DFT results

1. La2NiAg (R3m, #160): DFT-PBEsol Debye temperature from elastic wave velocities 137.6 K
2. nickel monotelluride (R-3m, #166): PBEsol+DMFT max. long-lived d moment (PM state) 0.070 μ_B, max. d-shell μ_inst 1.008 μ_B, quasiparticle mass enhancement 1.322
3. CdIn2SiAsP3 (Cm, #8): mBEEF (remark: doubtful: it includes the strain energy of another functional's geometry) formation energy from the elements -0.27 eV/atom
4. Ag3NbS2Te2 (C2, #5): PET-OMat-S (machine-learned potential) lowest zone-centre optic mode frequency (negative when imaginary) 26.98 cm⁻¹
5. RbMg4P2As (P4/mmm, #123), uniaxial strain ε = +2.4% along [100]: DFT-r2SCAN lowest zone-centre optic mode frequency (negative when imaginary) 27.83 cm⁻¹
6. ScZrN (P-6m2, #187), under biaxial strain of +1.5% in the (11-20) plane: DFT-HSE06 atomic volume 16.2 Å³ per atom
7. LaCuS2 (P3m1, #156), +2.25% [0001]/[1-100] shear strain: DFT-r2SCAN strain energy per atom 0.788 meV/atom, shear stress 0.504 GPa
8. Zn2GeO4 (I-42d): PET-OMat-S (machine-learned potential) lattice thermal conductivity at room temperature, averaged over x, y and z 9.154 W m⁻¹ K⁻¹, phonon thermal conductivity κ_ph in the plane normal to c at room temperature 8.839 W m⁻¹ K⁻¹, c-axis component of the lattice thermal conductivity tensor at room temperature 9.783 W m⁻¹ K⁻¹, orientation-averaged phonon thermal conductivity at room temperature for isotopically pure material 9.369 W m⁻¹ K⁻¹
9. TaCoCu4 (F-43m), on the lattice of TaIrCu4: DFT-PBEsol DOS near E_F (about ±0.2 eV) 0.429 states/eV per atom, largest on-site spin moment 0.272 μ_B
10. MnP-type NiSi (Pnma): BEEF-vdW DOS near E_F (about ±0.2 eV) 0.299 states/eV per atom
11. wurtzite-kesterite Ag2ZnSiS4, uniaxial strain ε = -2% along [001]: MACE-MPA-0 (machine-learned potential) strain energy per atom 1.240 meV/atom, stress along the uniaxial loading direction (positive for tension) -0.901 GPa
12. Mo2Al2C (P63/mmc, #194): rev-vdW-DF2 DOS near E_F (about ±0.2 eV) 0.379 states/eV per atom
13. AuAgZnIn (F-43m, #216): HSE12 atomic volume 17.9 Å³ per atom
14. CsTlIn2I4 (P2/m, #10), uniaxial strain ε = +0.5% along [010]: DFT-PBEsol (remark: without LO-TO splitting) highest optical phonon frequency at Γ 82 cm⁻¹
15. cubic BaPbO3 (Pm-3m): SCAN atomic volume 16.0 Å³ per atom [experiment: BaPbO3 (C2/m): volume = 15.47 Å³/atom (diffraction)]
16. ordered PbSnSeTe0.5S0.5 (Cm, #8), uniaxial strain ε = -1.6% along [010]: DFT-HSE06 (remark: doubtful: the cells may differ in a second way, such as a distortion that only some of them made, so their differences needn't come from the stated change) calculated energy gap 0.48 eV
17. Hf2AlGe2 (C2/m): DFT-HSE06 atomic volume 17.8 Å³ per atom
18. Ca3SeO6 (R-3, #148): DFT-PBEsol static ε_r 15.4
19. H2HgF4 (C2/m, #12), external pressure of 3 GPa: HSE06+D3 (remark: doubtful: two programs disagree under rVV10) calculated E_g (direct) 4.511 eV
20. Al2B4N3P3 (C222, #21), uniaxial strain ε = +3% along [100]: DFT-PBEsol (remark: without LO-TO splitting) highest optical phonon frequency at Γ 891 cm⁻¹
21. AuCu2Al (Pmmm, #47), at the lattice parameters of AuCu2Zn: DFT-r2SCAN DOS near E_F (about ±0.2 eV) 0.282 states/eV per atom, mean Fermi velocity ⟨v_F⟩ 10.17 10⁵ m/s, Drude plasma energy ħω_p averaged over directions 8.079 eV, direction-averaged ρλ 8.454 10⁻¹⁶ Ω m²
22. ordered Mg0.5Cd0.5Se (P-4m2, #115): GLLB-SC calculated energy gap 2.91 eV
23. Co2FeAl (P4/mmm, #123): DFT-PBEsol (remark: without LO-TO splitting) highest optical phonon frequency at Γ 380 cm⁻¹
24. Cd3ZnO4 (P-43m), +1% biaxial strain in the (110) plane, other dimensions held: DFT-PBEsol lowest zone-centre optic mode frequency (negative when imaginary) 75.89 cm⁻¹